DFT results

1. MoVIr2 (P4/mmm, No. 123): PBEsol cell volume per atom 14.0 Å^3/atom
2. Ag2HgSnS3Se (Cm), +1% uniaxial strain along [010]: r2SCAN cell volume per atom 25.6 Å^3/atom
3. Cd3Zn2Se3STe (Cm, No. 8), +1% [010] uniaxial strain: r2SCAN cell volume per atom 26.7 Å^3/atom
4. w-BN (P63mc), +2.4% uniaxial strain along [1-100]: PET-OMat-S (machine-learned potential) cell volume per atom 6.1 Å^3/atom; vs experimental value: unstrained BN (F-43m): volume 5.91 Å³/atom (diffraction)
5. ScNb2Al4 (I4/mmm, No. 139): r2SCAN cell volume per atom 17.8 Å^3/atom
6. YIn2GaN4 (Pmm2, No. 25): PBEsol cell volume per atom 14.9 Å^3/atom
7. AuI (P-3m1, No. 164): rVV10 cell volume per atom 31.5 Å^3/atom; vs experimental value: AuI (P42/ncm): volume 32.48 Å³/atom (diffraction)
8. Na2LaBiS4 (P2/m, No. 10): PBEsol cell volume per atom 24.1 Å^3/atom
9. HfPd2 (Fmmm): PET-MAD-S 1.6 (machine-learned potential) cell volume per atom 16.8 Å^3/atom
10. Al3PAs2 (P6_3mc, No. 186): r2SCAN cell volume per atom 22.1 Å^3/atom
11. B4P2BiSb (P-4m2, No. 115): HSE06 cell volume per atom 14.9 Å^3/atom
12. RhPt2Sn (P4/mmm), +2.4% uniaxial strain along [110]: PBEsol cell volume per atom 15.8 Å^3/atom